Crystal	Space group	System	experiment	Functional	Remark	Calculated band gap [eV]
monoclinic NaO₃Ru	P2₁/c	-	-	r2SCAN0	doubtful	1.16
trigonal MgPb₂Te₆Zn₃	P3m1	on the lattice of MgHg2Zn3Te6	-	HLE16	-	1.22
tetragonal Al₃AuPr	I4mm	-	-	DFT (PBEsol)	-	0.00
cubic Ba₂O₆UZn	Fm3̄m	+3% biaxial strain in the (001) plane	-	r2SCAN+rVV10	-	1.85
tetragonal Ir₂Ti₂Y	I4/mmm	-	-	hybrid DFT (HSE06)	-	0.00
LaMnAl6	P4/mmm	-	-	SCAN+rVV10	-	0.00
hexagonal La₂NiPdSn₂	P6̄m2	-	-	hybrid DFT (HSE06)	-	0.00
orthorhombic Fe₃MnNiPt	Pmm2	at 5 GPa	-	PBEsol+DMFT	-	0.00
cubic Cu₂MoO₄	Fd3̄m	-	-	hybrid DFT (HSE06)	-	2.54
monoclinic C₂ClFLa₂N₄	Pm	-	-	hybrid DFT (HSE06)	-	4.56
Zn3Si2GeP6	C2	-	-	r2SCANh	-	1.39
V2SnO6	P-31m	spins alternating (11-20) planes	-	DFT (PBEsol)	-	0.00
La2Ga2In2O	I4/mmm	-	-	hybrid DFT (HSE06)	-	0.00
tetragonal CoTa	P4/mmm	-	-	PBEsol+DMFT	not the ground state	0.00
Fe4Co5	I4/mmm	-	-	DFT-LDA	-	0.00
Ta2MoCrN4	P-6m2	-	-	hybrid DFT (HSE06)	-	0.00
monoclinic HfSSe₂TaTe	Pm	-	-	HSE12	-	0.00
Sr2CaMgCl8	Cmmm	-	-	hybrid DFT (HSE06)	-	6.19
hexagonal CuSnSr	P6₃/mmc	-	-	vdW-DF-C09	doubtful: it relaxed to a cell whose proportions differ from the given one's by over 8%	0.00
monoclinic MgO₄Sr	C2	+1.5% biaxial strain in the (100) plane, other dimensions held	-	hybrid DFT (HSE06)	-	4.83
Cu2ZnSiS2Te2	C2	-	-	HSE12s	-	1.92
SrPbSn2O6	P4/nbm	-	-	hybrid DFT (HSE06)	-	3.00
NpRh2Si2	I4/mmm	-	-	HSE12	-	0.00
monoclinic C₃Ge₂Sn₃	Pm	-0.75% uniaxial strain along [100]	-	hybrid DFT (HSE06)	-	0.00
Ge6H14O5	C2	at 3 GPa	-	HLE16	-	4.13
Cu6PbWSe8	F-43m	-	-	TPSSh	doubtful: the run may have ended in a false, metastable or unconverged electronic or spin state	0.23
UO3	Pm-3m	-	band gap 2.17 eV (experimental value quoted from Idriss)	hybrid DFT (HSE06)	-	3.27
TiSnPtS6	R3	+2% biaxial strain in the (0001) plane	-	rev-vdW-DF2	doubtful: the cells may differ in a second way, such as a distortion that only some of them made, so their differences needn't come from the stated change	0.28
tetragonal CuFePd₂	I4/mmm	spins parallel	-	DFT (PBEsol)	-	0.00
monoclinic Ge₃Se₈Sr₂	C2/m	at 1 GPa	-	MS1	-	0.15
tetragonal AlMn₂Sn	P4/mmm	-	-	HLE17	-	0.00
trigonal PtS₆Zr₂	P3̄1m	-	-	M06-2X	-	4.28